Benchmark for Li3Tl (Fm-3m)

Volume: calculated: SCAN 17.75 Å³/atom; TM 17.54 Å³/atom; PBE 18.6 Å³/atom; PET-OMAD-S (machine-learned potential) 17.87 Å³/atom; HSE06 18.42 Å³/atom; r2SCAN 18.31 Å³/atom; WC 18.16 Å³/atom; LDA 16.76 Å³/atom; MS1 17.84 Å³/atom; HISS 18.6 Å³/atom; SOGGA 17.68 Å³/atom; rVV10 18.62 Å³/atom; PBEsol 17.78 Å³/atom; PET-OMat-S (machine-learned potential) 18.58 Å³/atom | measured: 18.55 Å³/atom (diffraction)
Lattice constant a: calculated: PBEsol 6.577 Å; r2SCAN 6.641 Å | measured: 6.671 Å (Fe3Al type (D0_3))